Formula; Symmetry; measured; Method; Formation energy [eV/atom]
trigonal PtSe2; #164; -; r2SCANh; -0.49
zinc-blende GaSb; -; formation enthalpy = -45.91 kJ/mol (298 K, tin solution calorimetry); r2SCAN+rVV10; -0.21
tetragonal NH6AsO4; #122; formation enthalpy = -1052 kJ/mol (298 K); r2SCAN+D4; -0.95
B2 PdSc; -; formation enthalpy = -179 kJ/mol; DFT (r2SCAN); -0.91
FeB-type HfSi; -; formation enthalpy = -34 kcal/mol (298 K, listed as formation energy); revPBE+D3; -0.97
orthorhombic CdCs2Ge3Se8; #19; -; LAK; -0.75
B2 IrSc; -; formation enthalpy = -180 kJ/mol, or -0.93 eV per atom (give or take 0.031, by direct synthesis calorimetry); BEEF-vdW, with its ensemble's spread; -1.05
tetragonal RbH2PO4; #122; formation enthalpy = -1562.9 kJ/mol (298 K); PBE0; -1.90
alpha-KHF2; -; formation enthalpy = -221.72 kcal/mol (α, 298 K); DFT (r2SCAN); -2.43
ε-SnCu3; #63; SnCu3 (phase not stated): formation enthalpy = -8 kcal/mol, or -0.087 eV/atom (298 K); vdW-DF-cx; -0.01
zinc-blende GaN; #216; GaN (P63mc): formation enthalpy = -160 kJ/mol; HSEsol; -0.66
monoclinic LaCsP4O12; #4; -; MS2; -2.54